Computed values

monoclinic AlGaO3(100) slab, 5.9 Å film | vdW-DF | computed E_g 3.0 eV [measured: AlGaO3 (alloy, R-3c): band gap 6.45 eV (film, XPS energy-loss onset)]